Calculated properties

KGd(CO3)2 in Pmc21, no. 26 | an estimate of Ce³⁺'s light (PBEsol ΔSCF and a learned potential's force constants, scaled to measurement) | predicted energy of the 5d–4f luminescence of Ce³⁺: 3.33 eV
GdCl3 in Cmcm | an estimate of Ce³⁺'s light (r2SCAN+U ΔSCF and a learned potential's force constants, scaled to measurement) | predicted energy of the 5d–4f luminescence of Ce³⁺: 3.24 eV
HeSr3Al2O6 in I4/mmm, no. 139 | an estimate of Ce³⁺'s light (r2SCAN+U ΔSCF and a learned potential's force constants, scaled to measurement) | predicted energy of the 5d–4f luminescence of Ce³⁺: 2.54 eV
Cs3Sr2F7 in I4/mmm, no. 139 | an estimate of Ce³⁺'s light (PBEsol ΔSCF and a learned potential's force constants, scaled to measurement) | predicted energy of the 5d–4f luminescence of Ce³⁺: 3.91 eV
Ca2Si5N8 in Cc, no. 9 | an estimate of Ce³⁺'s light (r2SCAN+U ΔSCF and a learned potential's force constants, scaled to measurement) | predicted energy of the 5d–4f luminescence of Ce³⁺: 2.61 eV
NaLaP2S6 in P-31c, no. 163 | an estimate of Ce³⁺'s light (PBEsol ΔSCF and a learned potential's force constants, scaled to measurement) | predicted energy of the 5d–4f luminescence of Ce³⁺: 2.43 eV
Gd2O2(CO3) in Cmcm, no. 63 | an estimate of Ce³⁺'s light (r2SCAN+U ΔSCF and a learned potential's force constants, scaled to measurement) | predicted energy of the 5d–4f luminescence of Ce³⁺: 2.82 eV
La9Al5Se21 in R3, no. 146 | an estimate of Ce³⁺'s light (r2SCAN+U ΔSCF and a learned potential's force constants, scaled to measurement) | predicted energy of the 5d–4f luminescence of Ce³⁺: 2.59 eV
CaAl2O4 in P21/m, no. 11 | an estimate of Ce³⁺'s light (PBEsol ΔSCF and a learned potential's force constants, scaled to measurement) | predicted energy of the 5d–4f luminescence of Ce³⁺: 3.04 eV
K2Lu(CO3)(PO4) in P21/m, no. 11 | an estimate of Ce³⁺'s light (r2SCAN+U ΔSCF and a learned potential's force constants, scaled to measurement) | predicted energy of the 5d–4f luminescence of Ce³⁺: 3.77 eV
GdB2O4(OH) in P21, no. 4 | an estimate of Ce³⁺'s light (r2SCAN+U ΔSCF and a learned potential's force constants, scaled to measurement) | predicted energy of the 5d–4f luminescence of Ce³⁺: 3.36 eV
Ca2HfO4 in Pbam, no. 55 | an estimate of Ce³⁺'s light (PBEsol ΔSCF and a learned potential's force constants, scaled to measurement) | predicted energy of the 5d–4f luminescence of Ce³⁺: 2.53 eV